DFT-LDA run on A15 Ti₃Au, Zn_Ti, 1 out of 24 (remark: doubtful: it includes the strain energy of another functional's geometry) finished: substitution energy E_sub = 0.73 eV
HISS run on Y3PdCu2 (P4/mmm), (110) surface, 9.7 Å film finished: work function = 3.19 eV
r²SCAN run on Si₃Ge₂Sn (Pm, No. 6), P_Si (site 5 of 6), 1 out of 12 finished: a-axis lattice constant = 6.955 Å, b = 4.063 Å, unit-cell parameter c = 9.840 Å, average distance from the impurity site to the 4 nearest atoms = 2.402 Å, per-atom volume change ΔV/V0 = -0.292 %
GGA-PBEsol run on TiPd2Zn3 (P4mm), Ag substituting for Zn (next to 5 Pd, 1 Ti and 8 Zn), 1 in 12 finished: a-axis lattice constant = 3.182 Å, unit-cell parameter c = 8.533 Å, average distance from the impurity site to the 14 nearest atoms = 2.871 Å, per-atom volume change ΔV/V0 = 1.087 %
HISS run on Pb₂SeTe (C2/m, No. 12) finished: calculated direct band gap = 1.109 eV [experiment: PbSe0.5Te0.5 (alloy, Fm-3m): band gap = 0.3 eV (300 K, optical gap)]
rVV10 run on boron monoselenide (Fmm2, No. 42), 2D form, 2-layer-thick film finished: ionization potential = 5.56 eV
HSE run on La2CoMnO6 (P21/c) finished: calculated bandgap = 2.67 eV
HSE12+SOC run on Zr-Pt-Pd-In compound ZrPtPdIn (F4̄3m, No. 216), (110) facet, film 4.6 angstroms in thickness finished: density of electronic states g(E) within roughly 0.2 eV on either side of the Fermi level = 0.506 states/eV per atom